{"formula": "ZnTaF6", "sg": "P312", "xc": "PBEsol", "remark": "doubtful: a missing or small moment may come from starting with too little spin, or none", "softest optical mode frequency at q = 0 (negative if unstable) [1/cm]": 101.5}
{"formula": "Ba3SrTa2Se9", "sg": "P-3m1", "xc": "DD-r2SCANH", "calculated E_g [eV]": 1.0}
{"formula": "Al5N2As2Sb", "sg": "R3m", "xc": "HISS+SOC", "calculated E_g [eV]": 0.0}
{"formula": "CuAg2O", "sg": "C2/m", "xc": "PBEsol+U", "average DOS within approximately ±0.4 eV of the Fermi level [states/eV per atom]": 0.272}
{"formula": "BaGe2O3", "sg": "Imma", "xc": "r2SCAN", "average electron effective mass [m0]": 0.40}
{"formula": "CsPdO6Br", "sg": "P312", "case": "on the lattice of CsPdO6I", "xc": "SCAN", "calculated E_g [eV]": 1.7}
{"formula": "Li2Be2PSb", "sg": "P4mm", "xc": "PBEsol", "remark": "doubtful", "total (electronic + ionic) dielectric constant": 17}
{"formula": "Ti3Ir2PdAl3", "sg": "P-62m", "xc": "PBEsol", "average DOS within approximately ±0.2 eV of the Fermi level [states/eV per atom]": 0.409, "G_H [GPa]": 83.67, "isotropic Young's modulus in the Voigt–Reuss–Hill (VRH) scheme [GPa]": 217.4, "elastic tensor component C11 [GPa]": 302.2, "elastic tensor component C12 [GPa]": 145.4, "elastic tensor component C13 [GPa]": 125.0}
{"formula": "Au5SiSb", "sg": "P4/mmm", "xc": "MACE-MPA-0 (machine-learned potential)", "incompressibility [GPa]": 102}
{"formula": "Ca2Pt5AuAl4", "sg": "Cmmm", "case": "+1.5% uniaxial strain along [001]", "xc": "WC", "cell volume per atom [Å^3/atom]": 18}
{"formula": "PdGeTe", "sg": "F-43m", "xc": "HSE06", "softest optical mode frequency at q = 0 (negative if unstable) [1/cm]": 104.5}
{"formula": "LaY4Cu", "sg": "P4/mmm", "xc": "PBEsol", "elastic tensor component C33 [GPa]": 53.13, "elastic tensor component C44 [GPa]": 31.30, "polarization-averaged intraband plasma energy [eV]": 3.393, "in-plane Drude plasma frequency [eV]": 3.871, "c-axis Drude plasma frequency [eV]": 2.139, "ρ_0λ averaged over transport directions [10⁻¹⁶ Ω m²]": 12.74}
{"formula": "CsLiI2", "sg": "P4/nmm", "xc": "GW (G₀W₀@r2SCAN)", "calculated minimum vertical band gap [eV]": 6.123}
{"formula": "TaNbWMo", "sg": "I4/mmm", "case": "-1.5% biaxial strain in the (001) plane, other dimensions held", "xc": "r2SCAN", "average DOS within approximately ±0.2 eV of the Fermi level [states/eV per atom]": 0.584, "strain energy E_s [meV/atom]": 13.58, "average in-plane stress (tensile positive) [GPa]": -9.037}
{"formula": "I2BrF", "sg": "C2/m", "xc": "BEEF-vdW", "cell volume per atom [Å^3/atom]": 41}
{"formula": "Pd5ZnAs", "sg": "P4/mmm", "case": "on the lattice of Pd5ZnP", "xc": "r2SCAN", "mean nearest-neighbour distance [Å]": 2.532, "average As-site bond length (8 nearest neighbors) [Å]": 2.456}
{"formula": "LaSnSbS6", "sg": "P312", "xc": "PBEsol", "remark": "doubtful", "average electron effective mass [m0]": 0.45}
{"formula": "lithium hydride", "sg": "R3m", "case": "-1.5% biaxial strain in the (0001) plane", "xc": "r2SCAN+D4", "cell volume per atom [Å^3/atom]": 8, "measured": "unstrained LiH (Fm-3m): volume = 8.16 Å³/atom (diffraction)"}
{"formula": "thortveitite-type scandium digermanate", "case": "-1.5% biaxial strain in the (100) plane", "xc": "rigid-ion Morse (force field)", "remark": "without LO-TO splitting", "highest-frequency Γ mode without LO–TO splitting [1/cm]": 1065}
{"formula": "CaZnO2", "sg": "Cmcm", "xc": "DD-RSH-CAM", "calculated minimum vertical band gap [eV]": 5.174}
{"formula": "Ti3Zn2Sn", "sg": "P4/mmm", "xc": "HSE06", "average DOS within approximately ±0.2 eV of the Fermi level [states/eV per atom]": 0.626}
{"formula": "Cd2Sn2ZnSe5", "sg": "R3m", "xc": "r2SCAN", "density [g/cm^3]": 5.068, "mean nearest-neighbour distance [Å]": 2.646, "a-axis length [Å]": 4.196, "c [Å]": 59.46, "average Sn-site bond length (4 nearest neighbors) [Å]": 2.921}
{"formula": "HfZrSiP", "sg": "R3m", "xc": "HISS", "average DOS within approximately ±0.2 eV of the Fermi level [states/eV per atom]": 0.476, "average v_F [10⁵ m/s]": 4.082}
{"formula": "Sn4TiS4Se6", "sg": "P3m1", "case": "at 2 GPa", "xc": "r2SCAN+D3(BJ)", "cell volume per atom [Å^3/atom]": 23}